rhombohedral BaTiO3: theory against experiment

Lattice constant c: calculated: PBE 7.097 Å; r²SCAN 6.982 Å; HSE06 6.984 Å; PBEsol 6.941 Å; LDA 6.871 Å | lab: 6.955 Å (diffraction); 6.953 Å (diffraction); 6.957 Å (diffraction); 6.954 Å (diffraction)
Volume: calculated: optB88-vdW 13.21 Å³/atom; MACE-MPA-0 (machine-learned potential) 13.48 Å³/atom; r2SCANh 12.92 Å³/atom; r²SCAN 13.03 Å³/atom; PBE 13.48 Å³/atom; vdW-DF3-opt2 13.02 Å³/atom; LDA 12.39 Å³/atom; vdW-DF-cx 12.86 Å³/atom; HSE06+D3 12.42 Å³/atom; HISS 12.75 Å³/atom; PBEsol 12.7 Å³/atom; r2SCAN+U 13 Å³/atom; MS-B86bl 13.22 Å³/atom; PW91 13.37 Å³/atom | lab: 12.84 Å³/atom (diffraction); 12.83 Å³/atom (diffraction); 12.84 Å³/atom (diffraction)
Static dielectric constant: calculated: r2SCANh 36.7; RPBE 26.97; PBEsol 49.29; r²SCAN 38.8; r2SCAN+D3(BJ)-ATM 43.48; HSE06 35; PBE 31.48; LDA 82.14 | lab: 500 (trigonal, 173 to 203 K, approximate, below 1e8 Hz)
Polarization: calculated: r²SCAN 44 μC/cm² | lab: 33 μC/cm² (spontaneous polarisation, rhombohedral perovskite, sample possibly not fully detwinned)